First-principles data

MgTe [F-43m], under biaxial strain of -2% in the (111) plane / WC / V/N 32.6 Å³ per atom; vs lab value: unstrained MgTe (P63mc): volume = 32.42 Å³/atom (diffraction)
SnBaS3 [R-3c] / r²SCAN+D3(BJ)-ATM / V/N 25.1 Å³ per atom